First-principles data

Compound, Symmetry, measured, Theory, net magnetization [Bohr magnetons per atom]
CuFeSb, "P4/nmm, #129", "saturation moment per atom = 0.5667 μB (polycrystal, 2 K, SQUID magnetometry)", PBEsol+SOC, 0.78